Calculated properties

C1 N2 Ta3 (No. 38) (-1.2% equibiaxial strain in (001)) was studied in GGA-PBEsol, where its mean atomic volume equals 11.3 Å³/atom. Within PET-MAD-S 1.6 (machine-learned potential), Cd1 Hg2 S5 Zn2 (No. 44) (-0.75% equibiaxial strain in (010)) is found to have a mean atomic volume of 22.9 Å³/atom. Within GGA-PBE, Ge2 Ni3 Pt1 Si2 (No. 6) (at 6 GPa) is found to have a mean atomic volume of 13.3 Å³/atom. Rb1 S2 Y1 (No. 166) (+1% equibiaxial strain in (11-20)) was studied in PET-OMAD-S (machine-learned potential), where its mean atomic volume equals 26.8 Å³/atom. As measured, unstrained Rb1 S2 Y1 (R-3m) has a volume of 26.95 Å³/atom (302 K, diffraction). Al1 B1 Ga2 N4 (No. 156) was studied in GGA-PBEsol, where its mean atomic volume equals 9.8 Å³/atom. La1 O6 Sb1 Ti2 (No. 146) was studied in GGA-PBE, where its mean atomic volume equals 12.9 Å³/atom. Au4AgIn2Sn (Pmm2) was studied in GGA-PBEsol, where its mean atomic volume equals 19.9 Å³/atom. B1 lead telluride (at 2 GPa) was studied in GGA-PBEsol, where its mean atomic volume equals 32.1 Å³/atom. In experiments on PbTe (Fm-3m) at ambient pressure, the volume is 33.60 Å³/atom (diffraction). Within PBE+D3(BJ), Mo1 Nb1 S8 W2 (No. 187) is found to have a mean atomic volume of 17.6 Å³/atom. Within PET-MAD-S 1.6 (machine-learned potential), CaF2 (Fm-3m) (-1% biaxial strain in the (111) plane) is found to have a mean atomic volume of 13.4 Å³/atom. Measurements on unstrained CaF2 (Fm-3m) find a volume of 13.59 Å³/atom (298 K, diffraction). Within PET-OMAD-S (machine-learned potential), Ti4MoAl3 (Cm) is found to have a mean atomic volume of 15.8 Å³/atom. Co1 Pt2 Si6 (No. 164) was studied in GGA-PBEsol, where its mean atomic volume equals 14.7 Å³/atom.